r²SCAN+rVV10, against HSE06's band edges gives an interstitial H atom (H_i) in Mo2SiTeSe3S2 [P21/c] an E_C − E_D of 0.80 eV, an acceptor level above the VBM of 0.30 eV, a depth of the defect's deepest level from the nearer band edge of 0.30 eV and an E_f(H_i⁺, E_F = E_VBM) of 1.32 eV.
r2SCAN meta-GGA gives Sb2O(SO4)(TeO3) [P-1] a G of 19 GPa and a Young's modulus of elasticity of 48 GPa.
r²SCAN+rVV10 gives the Ag3InSb2S6(10-14) surface [R3] a surface formation energy of 0.4 J/m².
r2SCAN meta-GGA predicts that magnesium niobate [P3] has a G of 70 GPa and a Young's modulus of elasticity of 179 GPa.
r2SCAN meta-GGA gives the Cr3Ta9S16(0001) surface [P-3m1] a work function of 4.4 eV.
r2SCAN meta-GGA predicts that Li2VS2 [P-3m1] has a volume of 15 Å^3/atom.
r2SCAN meta-GGA predicts that Sc4N3Br [P63/mmc] has a theoretical density of 4.60 g cm⁻³, a cohesive energy of the solid of 5.85 eV atom⁻¹ and a total DOS at the Fermi energy of 0.443 per eV per atom.
As measured, Sn2P2S6 (Pc) has a volume of 22.86 Å³/atom (diffraction). r²SCAN+rVV10 gives Sn2P2S6 [Pc] a volume of 23 Å^3/atom.
r2SCAN meta-GGA gives ZrNbCAs [P-6m2] (rich: C) a γ (most stable face and termination, C-rich limit) of 1.78 J/m² and a C-rich-limit work function ϕ of the energetically favoured termination of the easiest-to-form face of 5.76 eV.
r2SCAN meta-GGA predicts that Pr4Ga2O9 [P21/c] has a heat of formation of -3.1 eV atom⁻¹.
HSE06 hybrid DFT predicts that BiIrMo3O12 [R-3] has a calculated smallest direct gap of 3.09 eV.
r²SCAN+U predicts that the MgMn2O3(01-12) surface [P-3m1] has a surface formation energy of 0.9 J/m².
r2SCAN meta-GGA predicts that Ni11OsP4 [P1] has a theoretical density of 9.10 g cm⁻³, an E_compound − E_competing phases of 60 meV atom⁻¹, a cohesive energy of the solid of 4.92 eV atom⁻¹ and a total DOS at the Fermi energy of 0.59 per eV per atom.
r2SCAN meta-GGA predicts that Pb6Zr15N10 [P-3m1] has a theoretical density of 8.85 g cm⁻³, an E_compound − E_competing phases of 50 meV atom⁻¹ and a total DOS at the Fermi energy of 0.39 per eV per atom.
r2SCAN meta-GGA gives ordered Hf0.5Zr0.5F4 [C2] a volume of 12 Å^3/atom.
r²SCAN+rVV10 predicts that B9C2N9 [Pm] has a heat of formation of -1.2 eV atom⁻¹.
HSE06 hybrid DFT predicts that Pr2NiSb2 [I-42d] (remark: 4f levels left out) has a calculated VBM–CBM gap of 0.0 eV.
r2SCAN meta-GGA predicts that the InHf3S6(10-1) surface [C2/m] has an E_ad (intact H2, r2SCAN) of -0.13 eV.
r2SCAN meta-GGA predicts that Ni13Cu2Ge5 [P4/m] has a magnetization M of 0.0 μB per atom.
r2SCAN meta-GGA predicts that BeAl2SnN4 [Pmn21] has a theoretical density of 4.61 g cm⁻³, an E_compound − E_competing phases of 38 meV atom⁻¹ and a cohesive energy of the solid of 5.21 eV atom⁻¹.
r2SCAN meta-GGA gives ordered CuIn0.5Ga0.5Se2 [Pmn21] a heat of formation of -0.6 eV atom⁻¹.
r²SCAN+rVV10 predicts that the Yb3IrC4(001) surface [C2/m] has a surface formation energy of 1.1 J/m².
r2SCAN meta-GGA gives CaTiTeO6 [P21/c] a magnetization M of 0.0 μB per atom.
r²SCAN+rVV10 gives In3SbSe3 [Pnma] a G of 19 GPa and a Young's modulus of elasticity of 47 GPa.
HSE06 hybrid DFT gives Ac2ZnO4 [Pnma] a magnetization M of 0.0 μB per atom.
r2SCAN meta-GGA gives Co2GeAs5 [C2/m] a volume of 17 Å^3/atom.
r2SCAN meta-GGA gives CsBa2LaPt2Zn2C12 [P-3m1] a G of 44 GPa and a Young's modulus of elasticity of 115 GPa.
r²SCAN+rVV10 predicts that the W5N6(11-23) surface [P63/mcm] has a work function of 4.3 eV.
r²SCAN+rVV10 predicts that CaSnS2 [R-3m] has a magnetization M of 0.0 μB per atom.
r2SCAN meta-GGA predicts that Sc2NiGe6 [C2/m] has a theoretical density of 6.19 g cm⁻³, a cohesive energy of the solid of 4.48 eV atom⁻¹ and a total DOS at the Fermi energy of 0.23 per eV per atom.
r²SCAN+rVV10 predicts that the BaWS4(211) surface [Pnma] has a surface formation energy of 0.3 J/m².
r²SCAN+rVV10 predicts that ordered ZnSn0.5Si0.5N2 [Pna21] has a magnetization M of 0.0 μB per atom.